Within DFT (r2SCAN), Pr5Ru3Al2 [I213] is found to have a formation energy of -0.39 eV/atom.
TaOsSi [Ima2] was studied in DFT (PBE), where its mean atomic volume equals 14.9 Å^3/atom.
LuAgF4 [Cm] was studied in hybrid DFT (HSE06), where its net magnetic moment μ equals 0.00 μB/atom.
Ti2CoNi [Fm-3m] was studied in DFT (r2SCAN), where its crystallographic density D_x equals 6.61 g/cc, its cohesive energy per atom equals 5.04 eV/atom and its DOS at E_F equals 0.792 per eV per atom.
Within DFT (r2SCAN), LiYSiO4 [Cmcm] is found to have a mean atomic volume of 11.8 Å^3/atom.
Within DFT (r2SCAN), VAs [Cmcm] is found to have a mean atomic volume of 16.4 Å^3/atom.
Within DFT (r2SCAN), BaMg2 [P63/mmc] is found to have a net magnetic moment μ of 0.00 μB/atom.
Li2AlMoO4 [P2/c] was studied in r2SCAN+U, where its largest site-resolved magnetic moment equals 1.64 μ_B, its spontaneous magnetization equals 0.00 T and its energy of the lowest non-ferromagnetic order relative to the ferromagnetic state equals -737 meV per magnetic atom.
Within r2SCAN+rVV10, Zr2NbCu [P4/nmm] is found to have a formation energy of -0.06 eV/atom.
pyrite-type MgTe2 was studied in r2SCAN+rVV10, where its mean atomic volume equals 29.1 Å^3/atom. Measurements on MgTe2 (Pa-3) find a volume of 28.89 Å³/atom (diffraction).
ThMnRh4 [P-6m2] was studied in the learned potential PET-OMATPES, at its own relaxed structure and not DFT's, where its MLIP-relaxed volume equals 17.23 Å^3/atom, its formation energy from a machine learning potential at its own optimized geometries equals -0.540 eV/atom and its energy relative to competing phases from a machine-learning potential at its own optimized geometries equals 111 meV per atom.
Within DFT (PBE), Cs3CoI5 [P63mc] is found to have a formation energy of -1.07 eV/atom.
Within DFT (r2SCAN), Ta4CoBe [P4/mcc] is found to have a formation energy of -0.16 eV/atom.
CsVCl3 [P63/mmc] was studied in r2SCAN+U+rVV10, where its largest site-resolved magnetic moment equals 2.44 μ_B and its spontaneous magnetization equals 0.00 T. As measured, it has an ordered moment of 1.9 μB (CsNiCl3 type, single crystal, for V, extrapolated to 0 K).
RbNi(SeH)Se [Cmce] was studied in DFT (r2SCAN), where its electronic dielectric permittivity ε_el (r2SCAN meta-GGA) equals 6.43.
Within r2SCAN+U, Cs2V2HF5 [P4/mmm] is found to have a net magnetic moment μ of 0.00 μB/atom.
Within r2SCAN+rVV10, Ba2Ni2GeP [Pnma] is found to have a formation energy of -0.78 eV/atom.
Within DFT (PBE), Ta5OsB4 [P4/m] (no spin) is found to have a theoretical energy gap of 0.00 eV.
Li5V3O8 [P212121] was studied in r2SCAN+U, where its crystallographic density D_x equals 3.80 g/cc and its energy above the convex hull of competing phases equals 35 meV per atom.
Within a learned potential, which relaxed it where DFT didn't, TiMoN2 [R3m] is found to have a volume from machine-learning force field relaxation without DFT refinement of 9.68 Å^3/atom, a formation energy (MLIP relaxation, no DFT) of -0.976 eV/atom and an energy above hull (E_hull) from relaxation with only a machine learning interatomic potential of 146 meV per atom.
Within DFT (r2SCAN), AgSeO3 [Pnma] (bands: r2scan) is found to have a bandwidth W of the frontier d manifold of 0.56 eV, a largest hopping integral in the frontier d bands of 0.024 eV, an effective lattice dimensionality set by the strong intersite hopping amplitudes of 3 and an energy spread of the frontier d-orbital levels of 0.00 eV.
MnTaO4 [P-1] was studied in r2SCAN+rVV10, where its mean atomic volume equals 10.9 Å^3/atom.
Within r2SCAN+rVV10, FrCsPdBr4 [Aea2] is found to have a crystallographic density D_x of 5.09 g/cc and an energy above the convex hull of competing phases of -1 meV per atom.
RbBaPaZrO6 [P4/nmm] was studied in DFT (r2SCAN), where its net magnetic moment μ equals 0.00 μB/atom.
Within r2SCAN+D4, PO2Cl3 [P-1] is found to have a net magnetic moment μ of 0.00 μB/atom.
TiSi2O6 [Fdd2] was studied in hybrid DFT (HSE06), where its theoretical energy gap equals 6.28 eV.
CuAu-ordered InAlAs2 [P-4m2] was studied in hybrid DFT (HSE06), where its theoretical energy gap equals 1.46 eV.
ZrTiSe2 [P-6m2] was studied in DFT (r2SCAN), where its net magnetic moment μ equals 0.00 μB/atom.
LiB [P63/mmc] was studied in DFT (r2SCAN), where its shear modulus μ equals 43 GPa and its elastic modulus (E) equals 108 GPa.
ordered Sr0.8Ca0.2O [C2/m] was studied in hybrid DFT (HSE06), where its mean atomic volume equals 16.5 Å^3/atom.
KNaMgH4 [I4mm] was studied in hybrid DFT (HSE06), where its net magnetic moment μ equals 0.00 μB/atom.
Within r2SCAN+rVV10, Li4Cr2TcO7 [Cm] is found to have a mean atomic volume of 8.7 Å^3/atom.